Simulation summary

crystal	space group	case	method	remark	calculated E_gap [eV]	experiment
Sr2YScAg2S2Se4	C2/m	-	LAK	-	1.70	-
KTlCl4	I41/a	(001) surface, 11.3 Å film	DFT-PBEsol	-	2.56	-
Ta2RuAl3	P63/mmc	(10-10) face, 8.8 Å film	HSEsol+SOC	-	0.00	-
Sr2Pd6Ga	C2/m	-	DFT (r2SCAN)	-	0.00	-
Hf3Cr2N5	I4/mmm	-	hybrid DFT (HSE06)	-	0.00	-
In2Al5GaSe4S4	Cm	-	B3LYP	-	2.36	-
RbSrSb	P4/nmm	(101) face, 9.3 Å film	vdW-DF2	-	0.81	-
Rb2SrSnTe4	I-42m	(100) face, 13.0 Å film	HSE12s	-	2.09	-
AuCu2Sn4	-	slab cut parallel to the (0001) plane, about 9 Å thick (on the ordered crystal's own axes), with Pb for the outermost Sn	hybrid DFT (HSE06)	-	0.00	-
Sc3InN4	Pmmn	-	hybrid DFT (HSE06)	-	1.63	-
Sc3Ru2Ni	P4/mmm	(110) surface, 6.7 Å film	hybrid DFT (HSE06)	-	0.00	-
WPt3Ni	C2/c	(010) face, 13.7 Å film	WC	-	0.00	-
Ge2ZrF8	C2/m	isolated sheet, 1 layer	DFT (LDA)	-	4.52	-
CdZnSe2	R3m	(11-20) surface, 10.3 Å film	hybrid DFT (HSE06)	-	2.38	bulk CdZnSe2 (alloy, F-43m): band gap 2.1 eV (experimental value quoted from Adachi's 2009 compilation)
Ti4C2O	C2/m	(001) face, 4.6 Å film	hybrid DFT (HSE06)	-	0.00	-
SmTlTe2	R-3m	-	hybrid DFT (HSE06)	-	0.00	-
Sc3Hf2ZrN6	C2/m	(010) surface, 9.5 Å film	hybrid DFT (HSE06)	-	0.00	-
LaAuN	P4/nmm	-	hybrid DFT (HSE06)	-	0.00	-
NbP4	C2/c	-	DFT-PBEsol	-	0.00	-
YbHg	Pm-3m	(110) face, 7.8 Å film	hybrid DFT (HSE06)	-	0.00	-
ZrW2MoN2	P4mm	(110) surface, 4.3 Å film	PBEsol+DMFT	-	0.00	-
Nb8Au	I4/mmm	(101) face, 12.7 Å film	hybrid DFT (HSE06)	-	0.00	-
K2ScInO4	P2/m	-	hybrid DFT (HSE06)	-	4.48	-
Co2Pd3Ni4	C2/m	(001) surface, 11.0 Å film	HSE12	-	0.00	-
InGa5Te3Se3	Cm	-	M08-SO	-	3.33	-
MnAuO3	P21/m	(100) face, 17.8 Å film	hybrid DFT (HSE06)	not the ground state	0.15	-
W3Mo3Pt2	P-4m2	-	TASK	-	0.00	-
K2NaSbO4	I-4	-	HISS+SOC	-	5.39	-
V6BC3	C2/m	-	hybrid DFT (HSE06)	-	0.00	-
La3RuIn	P63/mmc	(10-10) face, 6.5 Å film	HSEsol	-	0.00	-
Ba2AuN	R3m	(11-20) face, 7.9 Å film	HISS	-	1.50	-
Nb2Cu3Al	P63/mmc	(10-10) face, 8.5 Å film	hybrid DFT (HSE06)	-	0.00	-